We ran hybrid DFT (HSE06) on HfScYMgO₆ (R3) and found that its calculated band gap is 6.4 eV. We ran r2SCAN+rVV10 on ZrAl₂N₂ (R3̄m) (constrained to the Sc₂ZrN₂ lattice) and found that its calculated band gap is 0.0 eV. We ran DD-RSH-CAM on HgBaO₂ (P6₃/mmc) and found that its calculated band gap is 5.4 eV. When Rh₂MgSrGe₂ (P3̄m1) (constrained to the CaMgRh₂Ge₂ lattice) is calculated with hybrid DFT (HSE06), the calculated band gap is 0.0 eV. When Pd₃CoFe₂ (P2/m) is calculated with PBEsol+DMFT, the calculated band gap is 0.0 eV. We ran LDA (VWN) on InLiTe₂ (R3̄m) and found that its calculated band gap is 0.0 eV. As measured, InLiTe2 (tetragonal, I-42d) has a band gap of 1.5 eV (direct). When PbFCl-type LaSeF (P4/nmm) is calculated with hybrid DFT (HSE06), the calculated band gap is 2.0 eV. When LaSeF (P4/nmm) is measured, the band gap is 2.2 eV. When Zn2GeO4 (Cmmm) (on the lattice of Zn2SnO4) is calculated with PBE0, the calculated band gap is 2.9 eV. Measurements on unstrained Zn2GeO4 (willemite, R-3) find a band gap of 4.6 eV. When GeSi11 (P-4m2) is calculated with DFT (PBEsol), the calculated band gap is 0.4 eV. We ran rVV10 on Ga₂SeTe₂ (R3̄m) and found that its calculated band gap is 0.0 eV. In the lab, Ga2SeTe2 (defect zincblende, vacancies without long-range order, F-43m) shows a band gap of 1.27 eV (optical transmission and reflectance). When TiPd2Sn (P4/mmm) is calculated with HISS, the calculated band gap is 0.0 eV. We ran hybrid DFT (HSE06) on NiTeSe (P3m1) and found that its calculated band gap is 0.0 eV.